crystal  symmetry  system  functional  remark  result  experiment
BaSrSnTiO6  Pmm2  -  SevenNet-l3i5 (machine-learned potential)  -  volume per atom 14 Å³ per atom  -
PTeAsSe2  Cm  sheet, 1-layer-thick film  PET-OMat-S+D3(BJ) (machine-learned potential)  -  formation enthalpy 0.1 eV per atom  -
Mg3ZnTe4  P-43m  -  PBE  -  lattice parameter along the a axis 6.428 Å  -
HfTeS2  -  sheet  PBEsol  -  DOS near E_F (about ±0.4 eV) 0.098 states/eV per atom  -
In3GaSe4  Cm  sheet, N = 2 layers  HSE06@PBE  doubtful  electron affinity (EA) 4.4 eV  -
Hg3AsSe4I  P63mc  -  LDA  -  computed electronic band gap 1.0 eV  band gap 2.13 eV (optical absorption)
PtPd3Ni2Si3  Amm2  -  LDA  doubtful: it includes the strain energy of another functional's geometry  formation enthalpy -0.7 eV per atom  -
In4SbP3  P-43m  -  LDA  doubtful  polycrystalline shear modulus in the Voigt-Reuss-Hill approximation 25.03 GPa; E_VRH 66.29 GPa; highest Γ-point phonon frequency of the simulation cell 302.9 1/cm; Voigt-Reuss-Hill Poisson ratio ν_VRH 0.324; estimated Vickers hardness (empirical correlation) 3.780 GPa; longitudinal sound velocity v_l (polycrystalline) 4.299 km/s  -
NiAl2  P-3m1  Cd substituting for Al, 12.5% Cd  PBEsol  -  DOS near E_F (about ±0.4 eV) 0.447 states/eV per atom  -
BiSbSe3  R3m  sheet, 1-layer-thick film  PBEsol+D3(BJ)  -  computed minimum direct energy gap 1.062 eV  -
TiNbO4 (100)  I-4m2  5.9 Å thick film  PBE  -  average nearest-neighbour interatomic distance 1.910 Å; extent of the slab's atomic coordinates along the surface normal 4.770 Å; minimum nearest-neighbour distance 1.806 Å  -
WSiC2 (11-20)  P63mc  7.7 Å thick film  PBE  doubtful: it includes the strain energy of another functional's geometry  surface energy per unit area 1.9 J/m2  -